DFT results

formula	space group	system	method	remark	result	experimental value
Ti₅NbC₂N₄	P3m1	V_N⁰ (site 2 of 4), 48-atom simulation cell, with respect to the elemental phases	PET-OMAD-S (machine-learned potential)	-	defect formation energy 1.91 eV	-
MoCrC	P3m1	-	r2SCAN+rVV10	-	density of states within about 0.4 eV of the Fermi energy 0.689 states/eV per atom	-
Hf₂Co₃Al	P6₃/mmc	-	SevenNet-l3i5 (machine-learned potential)	without LO-TO splitting	ω_max(Γ) 365 cm⁻¹	-
(100) Fe₈Si surface	I4/mmm	10.9 Å thick layer	PBEsol	doubtful	average distance from each atom to its closest neighbor 2.373 Å; film thickness t from the outermost nuclear positions 9.788 Å; minimum interatomic distance 2.308 Å	-
YRhPdIn	F-43m	-	BLYP	-	calculated energy band gap 0.00 eV	-
(11-20) Y₄PdCu₂Zn surface	R-3m	4.9 Å thick layer	PBEsol	-	density of states within about 0.2 eV of the Fermi energy 1.075 states/eV per atom	-
(0001) Fe₂Ga₃ surface	P-3m1	4.9 Å thick layer	HSE06	-	density of states within about 0.2 eV of the Fermi energy 0.352 states/eV per atom; spin polarization around the Fermi energy -18.75 %; maximum atom-resolved spin moment 2.678 Bohr magnetons	-
GaNbO₄	P2/c	-	HISS+SOC	-	calculated Eg (direct) 5.754 eV	-
TiNbSi4	C2/m	(100) surface, 13.6 Å film	r2SCAN	-	average distance from each atom to its closest neighbor 2.525 Å; film thickness t from the outermost nuclear positions 12.09 Å; minimum interatomic distance 2.355 Å	-
wurtzite BP	P6₃mc	-	r2SCAN	-	atomic volume 11.6 Å3/atom	BP (F-43m): volume = 11.68 Å³/atom (diffraction)
D019 Ti₃In	P6₃/mmc	Cd_In, 1 in every 6 substituted	optB88-vdW	-	density of states within about 0.4 eV of the Fermi energy 1.350 states/eV per atom	-
(10-10) Sr₅Mg surface	P-62m	6.1 Å thick layer	BLYP	doubtful	density of states within about 0.2 eV of the Fermi energy 0.610 states/eV per atom	-